DFT results

PBE predicts that orthorhombic Ge1 Mn1 Zr1 [Pnma] has a lattice constant a of 6.610 Å, a lattice constant b of 3.891 Å and a lattice constant c of 7.772 Å.

MACE-MPA-0 (machine-learned potential) gives monoclinic Al4 Ni3 [Cm] a volume of 13 Å³ per atom.

PBEsol predicts that orthorhombic Co6 Ge1 Si5 [Pmm2] has a net magnetic moment of 0.2 μB per atom.

PBE predicts that rock-salt NiC has a volume of 8 Å³ per atom.

r²SCAN gives trigonal Al1 N1 O4 [P3121] a volume of 10 Å³ per atom.

LDA gives AgBiAsI [R3m] (remark: doubtful) a shear modulus (Hill average) of 12.66 GPa, a Young's modulus (Hill average) of 35.00 GPa, an elastic constant C11 of 77.96 GPa, an elastic constant C12 of 42.83 GPa, an elastic constant C13 of 39.21 GPa and an elastic constant C33 of 55.34 GPa.

LDA predicts that rock-salt KCl [Fm-3m] has a bulk modulus of 25 GPa. When it is measured, the bulk modulus is 17.4 GPa (ultrasonic).

PBE+D3(BJ) predicts that trigonal Mo1 S2 Se2 W1 [P3m1] (+2% isotropic strain within the (0001) plane) has a volume of 19 Å³ per atom.

BKS (force field) predicts that high quartz (SiO2) (-0.8% isotropic strain within the (0001) plane) has a volume of 14 Å³ per atom. Measurements on unstrained SiO2 (P6222) find a volume of 13.23 Å³/atom (diffraction).

LDA gives rhombohedral Fe1 O3 Sb1 [R3c] (remark: not the ground state) a density of states within about 0.2 eV of the Fermi level of 0.749 states/eV per atom, a spin polarisation near the Fermi level of -46.87 % and a largest spin moment on one atom of 3.557 μB.

PBE predicts that rhombohedral Mo2 P1 S2 [R-3m] has a density of states within about 0.2 eV of the Fermi level of 0.652 states/eV per atom.

PBE predicts that spinel CoRh2O4 (remark: doubtful: it includes the strain energy of another functional's geometry) has a formation energy of -0.7 eV per atom.

PBE gives tetragonal Ca1 O7 Sr2 Ti2 [I4mm] (+0.75% isotropic strain within the (100) plane) a lattice constant c of 20.30 Å, a density of 4.488 g/cm³, a mean distance to the nearest neighbour of 2.104 Å, a shortest distance from Ca to its first shell of neighbours of 2.400 Å, a longest distance from Ca to its first shell of neighbours of 2.786 Å and a strain normal to the (100) plane of -0.445 %.

PBE gives PtNi3Ga4 [R3] a volume of 13 Å³ per atom.

MACE-MPA-0 (machine-learned potential) predicts that tetragonal Cu1 Eu1 O4 Sr1 [I4mm] has a volume of 13 Å³ per atom.

PBE gives trigonal Cr2 Mo1 N4 W1 [P3m1] ((0001) biaxial strain, ε∥ = +2.4%, ε⊥ = 0) a calculated band gap of 0.0 eV.

LDA gives cubic perovskite PbSnO3 (remark: doubtful) a hole mass (harmonic mean over directions) of 1.413 m_e.

optB88-vdW gives orthorhombic Sb2 Te3 [Pnma] (-1.2% uniaxial strain parallel to [001]) a calculated band gap of 0.3 eV. In experiments on unstrained Sb2 Te3 (layered quintuple-layer structure, R-3m), the band gap is 0.2 eV (scanning tunneling spectroscopy).

r²SCAN predicts that HfZr2NbO8 [P-4m2] (+1.5% biaxial strain in the (001) plane, other dimensions held) (remark: doubtful: the average over energy may be far from the value at the Fermi level itself, and can even change the other way) has a density of states within about 0.4 eV of the Fermi level of 0.247 states/eV per atom.

rev-vdW-DF2 predicts that orthorhombic O5 Se4 W3 [Amm2] (under 0.5 GPa) has a lattice constant a of 3.747 Å, a lattice constant b of 7.567 Å, a lattice constant c of 18.64 Å, a density of 5.955 g/cm³, a mean distance to the nearest neighbour of 2.029 Å and a shortest distance from W to its first shell of neighbours of 1.742 Å.

PBEsol gives kesterite Cu2ZnSnS4 (-1.6% isotropic strain within the (001) plane) an energy relative to the unstrained cell of 2.888 meV/atom and a mean in-plane stress, positive in tension of -1.414 GPa.

PBE+D3 gives InBP2 [R3m] a density of states within about 0.2 eV of the Fermi level of 0.063 states/eV per atom.

PBE+U gives Eu5Au2Bi [I4/mcm] a lattice constant a of 8.460 Å and a lattice constant c of 15.04 Å.

r²SCAN gives rhombohedral C1 Pb1 Si1 Te1 [R3m] (under 2 GPa) (remark: doubtful: the gap is so narrow that the bands may be inverted) a mean electron effective mass of 0.27 electron masses.

r²SCAN gives monoclinic Mn1 O3 Si1 [C2/c] a net magnetic moment of 0.0 μB per atom.

TPSS gives Ba2LiOsO6 [Fm-3m] a net magnetic moment of 0.1 μB per atom.

CHGNet 0.3.0 (machine-learned potential) predicts that trigonal C1 Ge1 Si2 [P3m1] (+2.25% uniaxial strain parallel to [1-100]) has an energy relative to the unstrained cell of 1.552 meV/atom and a uniaxial stress, positive in tension of 1.796 GPa.

PBE gives tetragonal Al5 Co1 W2 [P4/mmm] (+1.5% uniaxial strain parallel to [100]) a net magnetic moment of 0.2 μB per atom.

PBEsol gives monoclinic Mg1 O2 Zn1 [C2/m] (+2% uniaxial strain parallel to [001]) a lattice constant a of 9.910 Å, a lattice constant b of 2.986 Å, a lattice constant c of 5.290 Å, a density of 5.241 g/cm³, a mean distance to the nearest neighbour of 2.112 Å and a shortest distance from Zn to its first shell of neighbours of 2.127 Å.

PET-OMat-S (machine-learned potential) gives WMo2 [Fmmm] (+2% uniaxial strain along [001]) an energy relative to the unstrained cell of 5.875 meV/atom and a uniaxial stress, positive in tension of 5.882 GPa.

PET-OMat-S (machine-learned potential) gives Sn5Ge5Si6 [Cm] a volume of 26 Å³ per atom.

PET-MAD-S 1.6 (machine-learned potential) predicts that stannite Cu2ZnSnSe4 ((100) biaxial strain, ε∥ = +1.5%, ε⊥ = 0) has an energy relative to the unstrained cell of 4.113 meV/atom and a mean in-plane stress, positive in tension of 1.832 GPa.